{"compound": "ordered Sn0.2Si0.3Ge0.5", "space_group": "C2, monoclinic", "method": "GGA-PBEsol", "lattice parameter a [Å]": 12.83, "unit-cell edge length b [Å]": 5.763, "unit cell dimension c [Å]": 9.073, "density [g/cc]": 4.775, "mean NN distance [Å]": 2.447, "β angle of the conventional unit cell [deg]": 134.8}
{"compound": "α-GeTe", "system": "(11-20) facet, t_film = 16.9 Å", "method": "HSE06@PBE", "IP [eV]": 4.95}
{"compound": "Ta3NbO10", "space_group": "Pm", "method": "SevenNet-0+D3(BJ) (machine-learned potential)", "remark": "doubtful: it relaxed to a cell whose proportions differ from the given one's by over 8%", "formation enthalpy [eV/atom]": -2.69}
{"compound": "ordered In0.5Ga0.5P", "space_group": "Cm, monoclinic", "method": "r²SCAN", "Debye temperature ΘD from the average sound velocity [K]": 365.2}
{"compound": "LiInTaNbN4", "space_group": "F222, orthorhombic", "method": "GGA-PBEsol", "volume [A^3/atom]": 10.5}
{"compound": "IrCoSi2", "space_group": "P2_1, monoclinic", "system": "(100) facet, t_film = 13.7 Å", "method": "GGA-PBEsol", "mean NN distance [Å]": 2.331, "slab thickness between the outermost nuclei [Å]": 12.70, "smallest interatomic separation [Å]": 2.266}
{"compound": "TaW2", "space_group": "Fmmm", "system": "neutral W vacancy, under -1.2% of biaxial strain in the (001) plane ({110} on the underlying cubic axes), 36-atom cell, Ta-rich", "method": "SevenNet-l3i5 (machine-learned potential)", "energy of formation [eV]": 2.77}
{"compound": "In4Te2SeS", "space_group": "P3m1, trigonal", "system": "at a (0001) biaxial strain of -1%, indices referred to the ordered structure's axes", "method": "PBE+D3(BJ)", "lattice parameter a [Å]": 4.097, "unit cell dimension c [Å]": 16.99}
{"compound": "In4AlP3As2", "space_group": "R3m, rhombohedral", "method": "GGA-PBEsol", "theoretical smallest direct gap [eV]": 0.348}
{"compound": "orthorhombic NiGe", "space_group": "Pnma", "system": "(100) surface, 10.6 Å film", "method": "GGA-PBE", "workfunction [eV]": 4.63}
{"compound": "HfZrSiGeO8", "space_group": "I-4, tetragonal", "method": "GGA-PBEsol", "directional harmonic mean hole mass ⟨1/mh*⟩⁻¹ [m₀]": 1.481}
{"compound": "ZnTe", "system": "(110) facet, t_film = 10.7 Å", "method": "GGA-PBEsol", "IP [eV]": 5.15, "observed": "ionisation energy 5.75 eV ((110) face)"}